With DFT (PBEsol), we obtain for Fe9Ge (iron germanide) in C2/m a lattice constant a of 11.95 Å, a lattice constant b of 3.978 Å, a lattice constant c of 4.879 Å, a density of 8.553 g/cm³, a mean distance to the nearest neighbour of 2.416 Å and a β of the conventional cell of 105.7 °. Measurements on Fe0.9Ge0.1 (α solid solution, Im-3m) find a density of 7.97 g/cm³ (heat treated at 1000 C). Calculations on LuCu5 in P6/mmm with DFT (PBEsol) yield a formation energy of -0.17 eV per atom. As measured, LuCu5 (F-43m) has a formation enthalpy of -112.8 kJ/mol (powder, direct synthesis calorimetry). Calculations on Hf2NbTe6 (hafnium niobium telluride) in C2/m with BEEF-vdW yield a volume of 31.5 Å³ per atom. With DFT (PBEsol), we obtain for TiMoPdSi3 in Amm2 a volume of 14.7 Å³ per atom. With rev-vdW-DF2, we obtain for Ti2SnSe6 (titanium tin selenide) in P-31m (at p = 2 GPa) a density of states within about 0.2 eV of the Fermi level of 0.390 states/eV per atom. Calculations on Pt6Al8Si (platinum aluminum silicide) in R-3 with HSE06 hybrid DFT yield a density of states within about 0.4 eV of the Fermi level of 0.147 states/eV per atom. Calculations on C4Cl4S3 in P-1 (biaxially strained by -0.75% in the (001) plane) with HSE06+D3 yield a lattice constant a of 7.815 Å, a lattice constant b of 8.003 Å, a lattice constant c of 8.813 Å, a density of 1.929 g/cm³, a mean distance to the nearest neighbour of 1.645 Å and a shortest distance from Cl to its first shell of neighbours of 1.682 Å. With DFT (PBEsol), we obtain for Ti5Cu6Al intermetallic in Immm a formation energy of -0.13 eV per atom.